Compound & Symmetry & System & Method & Remark & Result & experiment \\
\hline
trigonal IrBa$_{6}$O & P$\bar{3}$1m, trigonal & - & HSE06 & without LO-TO splitting & highest zone-center phonon 187 cm⁻¹ & - \\
RuAgPtNiAl4 & Pmmm & - & PBEsol & - & elastic Debye temperature 400.4 K & - \\
ScCo2 & Fd-3m & - & HISS & - & density of states within about 0.2 eV of the Fermi level 0.447 states/eV per atom; spin polarisation near the Fermi level -48.25 %; largest spin moment on one atom 1.735 μB & - \\
orthorhombic WNb$_{2}$ZrSe$_{8}$ & Pmm2, orthorhombic & on the lattice of VNb2WSe8 & r2SCAN+rVV10 & - & calculated band gap 0.0 eV & - \\
beta-Y$_{2}$Si$_{2}$O$_{7}$ & - & - & PBEsol & - & volume 13 Å³ per atom & volume 12.91 Å³/atom (100 K, diffraction) \\
Rb2VBr2I4 & I4/mmm & - & TASK & - & magnetic moment 0.1 μB per atom & - \\
hexagonal Ru$_{7}$Ni & P$\bar{6}$m2, hexagonal & -1.5% biaxial strain in the (10-10) plane, other dimensions held & LDA & - & density of states within about 0.2 eV of the Fermi level 1.079 states/eV per atom & - \\
hexagonal TiZnO$_{3}$ & - & +1% biaxial strain in the (0001) plane & PBEsol & - & calculated smallest direct gap 3.054 eV & unstrained TiZnO3 (R-3): band gap 3.1 eV \\
CoPtAl2 & P21 & +0.75% uniaxial strain along [100] & HSE06 & doubtful & energy relative to the unstrained cell 0.575 meV/atom; uniaxial stress, positive in tension 1.808 GPa & - \\
monoclinic Ni$_{4}$TiZrTe$_{6}$ & Pm, monoclinic & - & PBEsol+DMFT & - & largest lasting moment of a d shell in the paramagnet 0.248 μB; largest instantaneous moment of a d shell 1.606 μB; mass enhancement of the quasiparticles 1.419 & - \\
Ta3W2CN4 & P3m1 & - & r2SCAN+SOC & - & formation energy -0.8 eV per atom & - \\
rhombohedral AuSr$_{2}$O$_{2}$I & R$\bar{3}$m, rhombohedral & - & PBEsol & - & shear modulus (Hill average) 17.71 GPa; Young's modulus (Hill average) 47.45 GPa; elastic constant C11 80.30 GPa; elastic constant C12 41.63 GPa; elastic constant C13 29.63 GPa & - \\
trigonal BiMgKCl$_{6}$ & P312, trigonal & at 3 GPa & HSE06 & - & volume 27 Å³ per atom & - \\
Na2H16SO12 & P-1 & +1.5% biaxial strain in the (001) plane & LDA & - & calculated band gap 5.0 eV & - \\
tetragonal Pd$_{6}$MnZr & P4/mmm, tetragonal & - & PBEsol+SOC & - & density of states within about 0.2 eV of the Fermi level 0.580 states/eV per atom; largest spin moment on one atom 3.857 μB; largest orbital moment on one atom, in size 0.009 μB & - \\
tetragonal GaPt$_{5}$As & P4/mmm, tetragonal & - & HSE06 & - & density of states within about 0.2 eV of the Fermi level 0.101 states/eV per atom & - \\
orthorhombic Hg$_{4}$MgS$_{4}$Se & Imm2, orthorhombic & - & r²SCAN & - & formation energy -0.5 eV per atom & - \\
rhombohedral VLiC$_{2}$O$_{6}$ & R$\bar{3}$, rhombohedral & - & PBEsol+DMFT & - & largest lasting moment of a d shell in the paramagnet 1.979 μB; largest instantaneous moment of a d shell 2.164 μB & - \\
tetragonal Al$_{2}$BaS$_{4}$ & I422, tetragonal & - & PET-MAD-S 1.6 (machine-learned potential) & - & volume 26 Å³ per atom & - \\
trigonal Zn$_{2}$HgPbSe$_{4}$ & P3m1, trigonal & - & PBEsol & - & volume 27 Å³ per atom & - \\
A15 V3Ga & Pm-3n & spins alternating (111) planes & LDA & doubtful: it includes the strain energy of another functional's geometry & energy relative to the ferromagnetic start -0.01 meV per V atom & - \\
antiferroelectric ZrPbO$_{3}$ & - & +1% biaxial strain in the (001) plane & HSE06 & - & electron effective mass 0.37 electron masses & - \\
tetragonal V$_{2}$La$_{3}$O$_{7}$ & I4/mmm, tetragonal & - & r²SCAN & not the ground state & magnetic moment 0.4 μB per atom & - \\
Pd5Au & P4/mmm & - & WC & - & density of states within about 0.2 eV of the Fermi level 1.765 states/eV per atom & - \\
trigonal Al$_{5}$InN$_{6}$ & P3m1, trigonal & - & HSE06@PBE & - & calculated band gap 2.6 eV & - \\
trigonal SnZnCl$_{6}$ & P312, trigonal & - & r²SCAN & - & volume 23 Å³ per atom & - \\
trigonal ZnSbAs & P3m1, trigonal & on the lattice of HgSbAs & LDA & doubtful & mean Fermi velocity 8.539 10⁵ m/s & - \\
monoclinic C$_{6}$H$_{4}$BCl$_{3}$N$_{2}$Se & C2/m, monoclinic & - & LDA & doubtful & hole mass (harmonic mean over directions) 2.627 m_e & - \\
monoclinic Mn$_{8}$CaBaAs$_{4}$ & P2/m, monoclinic & - & r2SCAN+rVV10 & - & calculated band gap 0.0 eV & - \\
tetragonal Al$_{4}$Ni$_{3}$Ru & P4/mmm, tetragonal & - & LDA & - & density of states within about 0.2 eV of the Fermi level 0.371 states/eV per atom & - \\
Cd5BeSSe5 & P3m1 & - & HSE06 & - & onset of strong absorption (10 per μm) 3.272 eV; reflectance at 589 nm 19.51 %; refractive index at 589 nm 2.564; extinction coefficient at 589 nm 0.203; refractive index at 193 nm 2.271; extinction coefficient at 193 nm 1.592 & - \\
Rh5Ni3 & I-4m2 & - & r2SCAN-L & - & magnetic moment 0.6 μB per atom & - \\